{"formula": "HfWMo2Si8", "sg": "Cmmm", "case": "neutral silicon vacancy defect (next to 4 Mo, 5 Si and 1 W), vs. pure elements, 24 atoms/cell", "xc": "BLYP", "remark": "doubtful: it includes the strain energy of another functional's geometry", "E_form [eV]": 1.51}
{"formula": "CaGaBSnO6", "sg": "R3", "xc": "SevenNet-0 (machine-learned potential)", "bulk modulus K [GPa]": 96}
{"formula": "rock salt ScSe", "case": "germanium-for-scandium substitution, 1 out of 16", "xc": "r2SCAN meta-GGA", "lattice parameter a [Å]": 5.483, "mean dopant-site bond length (CN = 6) [Å]": 2.715, "lattice volume change on a per-atom basis [%]": 0.708}
{"formula": "TiCo2Si", "sg": "Fm-3m", "xc": "PBEsol+DMFT", "computed band-gap energy [eV]": 0.00}
{"formula": "Ta2Nb3Ru", "sg": "Cmmm", "xc": "DFT (PBEsol)", "average volume per atom [Å3/atom]": 16.8}
{"formula": "Li2Ti6O13", "sg": "C2/m", "xc": "r2SCAN0", "computed maximum bandgap in the neighbourhood of the Fermi energy [eV]": 5.679, "computed E_gap (HOMO-LUMO) [eV]": 5.679, "measured": "band gap 3.52 eV (powder)"}
{"formula": "SrCaAg", "sg": "I4mm", "xc": "r2SCAN meta-GGA", "near-Fermi-level density of states (DOS, window half-width ≈ 0.4 eV) [states/eV per atom]": 0.839}
{"formula": "(10-10) Y3CuGa2Al3 surface", "sg": "P-62m", "case": "thickness t = 17.9 Å", "xc": "r2SCAN meta-GGA", "electron work function [eV]": 3.23}
{"formula": "Y2ScGe2", "sg": "P4/mbm", "case": "(100) surface, 10.9 Å film", "xc": "DFT-LDA", "electron work function [eV]": 3.27}
{"formula": "Nb2O5", "sg": "C2/m", "case": "cobalt-for-niobium substitution, doped with 25% cobalt", "xc": "HSE06 hybrid DFT", "remark": "doubtful: the cells may be in different spin or electronic states, so their differences needn't come from the stated change", "computed maximum bandgap in the neighbourhood of the Fermi energy [eV]": 1.757, "computed E_gap (HOMO-LUMO) [eV]": 1.757, "measured": "undoped Nb2O5 (phase not stated): band gap 3.4 eV (approximate)"}
{"formula": "(010) In3Al2P3Sb2 surface", "sg": "Cm", "case": "thickness t = 4.2 Å", "xc": "vdW-DF2", "remark": "doubtful: it includes the strain energy of another functional's geometry", "surface energy per unit area [J m⁻²]": 0.40}
{"formula": "inverse spinel NiFe2O4", "sg": "Imma", "xc": "r2SCAN meta-GGA", "lattice parameter a [Å]": 5.935, "length of lattice vector b [Å]": 5.955, "c-axis lattice parameter [Å]": 8.347}